Calculated properties

DFT (r2SCAN) gives Cu3Au5 in Amm2, no. 38 a density of states within about 0.4 eV of the Fermi level of 0.288 states/eV per atom. PET-OMAD-S (machine-learned potential) gives Li3Ag8 in C2/m, no. 12 a shear modulus (Hill average) of 30.94 GPa, a Young's modulus (Hill average) of 81.87 GPa, a highest zone-centre vibration of the computed cell of 336.2 cm⁻¹, a Poisson's ratio (Hill average) of 0.323, a longitudinal speed of sound in a polycrystal of 3.765 km/s and a transverse speed of sound in a polycrystal of 1.925 km/s. hybrid DFT (HSE06) predicts that arsenic-site phosphorus (PAs) (site 1 of 3) in In2Al4As3Sb3 in P3m1, no. 156 (sublattice concentration 1/9) has a computed widest gap near the Fermi level of 0.396 eV and a computed gap between filled and empty levels of 0.396 eV. rVV10 predicts that a two-dimensional structure of OsO2Cl2 in I4/mmm, no. 139 (1 layer thick) (remark: doubtful) has a work function of 7.12 eV. r2SCAN+D3(BJ) gives TiSTe in P2/m, no. 10 a density of states within about 0.4 eV of the Fermi level of 0.357 states/eV per atom. BEEF-vdW gives PdAuIn2 in P4/mmm a density of states within about 0.2 eV of the Fermi level of 0.261 states/eV per atom and a mean Fermi velocity of 9.705 10⁵ m/s. HSE06+D3(BJ) gives a sheet of Nb3TeI7 in P3m1 (3 layers) (remark: doubtful: the gap is so narrow that the bands may be crossed or inverted) a computed band gap of 0.11 eV. MACE-MPA-0 (machine-learned potential) gives Sn4SiGe3 in P3m1 an energy of mixing from SnGe and SnSi in the P63/mmc structure of 3.652 meV/atom. DFT (LDA) gives a neutral Sb vacancy in Cs4RbCuSb2 in R-3m (32-atom cell) (remark: doubtful) a net spin moment of the cell of 0.000 μB and a largest spin moment on one atom of 0.000 μB. OFR2 predicts that Pb substituting for Ag (next to 5 Ag and 7 Al) in Ag4Al5 in C2/m (1 in 12) (remark: doubtful: it includes the strain energy of another functional's geometry) has a substitution energy of 1.06 eV. PET-OMat-S (machine-learned potential) gives CaLaPd2As2 in P-3m1, no. 164 (remark: without LO-TO splitting) a highest zone-center phonon of 209 cm-1. HISS predicts that Sc3PTe in P-1, no. 2 has a density of states within about 0.4 eV of the Fermi level of 0.537 states/eV per atom. DFT-PBEsol predicts that the neutral thallium self-interstitial (Tl_i) in CsTlBr2 in R-3m, no. 166 (supercell of 28 atoms) has a computed widest gap near the Fermi level of 2.175 eV and a computed gap between filled and empty levels of 0.359 eV. hybrid DFT (HSE06) gives the (100) facet of AgCd2GaSe4 in I-42m, no. 121 (t_film = 15.0 Å) a computed smallest direct gap of 1.707 eV. In experiments on bulk AgCd2GaSe4 (Pmn21), the band gap is 1.7 eV (293 K, optical absorption edge). hybrid DFT (HSE06) predicts that the (110) facet of HfMoSi4 in P4/mmm, no. 123 (t_film = 6.8 Å) has a density of states within about 0.2 eV of the Fermi level of 0.427 states/eV per atom. DFT-PBEsol predicts that the (110) surface of HfNb2Mo in P4/mmm (6.8 Å film) has a surface energy of 2.31 J/m2. optB88-vdW predicts that silicon-site lead (PbSi) in ditantalum silicide in I4/mcm, no. 140 (sublattice concentration 1/8) has a density of states within about 0.4 eV of the Fermi level of 0.617 states/eV per atom. r2SCAN-L predicts that Cd2Hg2ZnS5 in I-4m2, no. 119 (remark: doubtful: it includes the strain energy of another functional's geometry) has a formation energy of -0.55 eV/atom. BLYP gives the (100) facet of CsAlTe2 in C2/c, no. 15 (t_film = 11.1 Å) an electron affinity of 2.11 eV. r2SCAN+D3(BJ) predicts that a neutral yttrium vacancy (VY) (site 2 of 2) in Y2ScInN4 in C2/m, no. 12 (supercell of 32 atoms) has a net spin moment of the cell of 3 μB and a largest spin moment on one atom of 0.487 μB. DFT (r2SCAN) gives Se substituting for Sb in In6P2As3Sb in P-4m2 (1 in 4) a lattice constant a of 4.321 Å, a lattice constant c of 18.36 Å, a mean distance from the doped site to its 4 nearest neighbours of 2.757 Å and a change in volume per atom of -0.053 %. DFT-PBEsol gives a neutral aluminum-on-arsenic antisite (AlAs) (next to 2 Al and 2 Ga) in ordered Ga0.75Al0.25As in Pmm2, no. 25 (32 atoms per supercell, pure elements as reference) a formation energy of 3.12 eV. DFT (r2SCAN) predicts that the (100) facet of RuPS in P2_1/c, no. 14 (t_film = 10.7 Å) has a surface energy of 1.29 J/m2. r2SCAN+SOC predicts that tin-site germanium (GeSn) (site 1 of 2) in Pd12CuSn3 in P4/mmm, no. 123 (sublattice concentration 1/6) has a density of states within about 0.4 eV of the Fermi level of 0.613 states/eV per atom.